Calculated properties

cubic iron disulfide by RPBE -> E_form -0.35 eV atom⁻¹; vs expt.: formation enthalpy = -177.5 kJ/mol, or -0.6132 eV/atom (298 K)
Ca2N in R-3m by HSE06+D3 -> E_form -0.83 eV atom⁻¹
stephanite (Ag5SbS4) by r2SCAN, corrected for spin-orbit coupling -> E_form -0.18 eV atom⁻¹
CdCs2Ge3Se8 in P212121, no. 19 by optB86b-vdW -> E_form -0.63 eV atom⁻¹
antifluorite Mg2Ge in Fm-3m by PBE -> E_form -0.27 eV atom⁻¹; vs expt.: formation enthalpy = -27.53 kcal/mol, or -0.3979 eV/atom (298 K)
K2ZnSn2Se6 in P4/ncc by r2SCAN, corrected for spin-orbit coupling -> E_form -0.86 eV atom⁻¹
sodium hexatitanate (Na2Ti6O13) in C2/m, no. 12 by r2SCAN+D3 -> E_form -3.17 eV atom⁻¹; vs expt.: formation enthalpy = -6320 kJ/mol (powder, 298.15 K, hydrofluoric acid solution calorimetry)
B2 HfRu in Pm-3m, on the r2SCAN structure by RPA -> E_form -0.84 eV atom⁻¹; vs expt.: formation enthalpy = -184 kJ/mol (by calorimetry)
CuHo2BaO5 in Pnma, no. 62 by r2SCAN0 -> E_form -3.10 eV atom⁻¹
Au2V in Cmcm, no. 63 by vdW-DF2 -> E_form -0.01 eV atom⁻¹
full-Heusler SnMnCo2 by LDA -> E_form -0.03 eV atom⁻¹; vs expt.: formation enthalpy = -62.41 kJ/mol (powder, 298 K, high-temperature direct synthesis calorimetry)
CsCl-type CdTm by AM05 -> E_form -0.33 eV atom⁻¹
Pd3Li2B in P4332, no. 212 by AM05 -> E_form -0.44 eV atom⁻¹
stannite CZTSe by OFR2 -> E_form -0.41 eV atom⁻¹; vs expt.: Cu2ZnSnSe4 (I-4): formation enthalpy = -392 kJ/mol (calorimetry of direct synthesis from the elements)
CsCl-type TlBr in Pm-3m by LAK -> E_form -1.08 eV atom⁻¹; vs expt.: formation enthalpy = -0.897 eV/atom (298 K)
KBO2 in R-3c by r2SCAN0 -> E_form -2.49 eV atom⁻¹; vs expt.: formation enthalpy = -981.6 kJ/mol, or -2.543 eV/atom (298.15 K)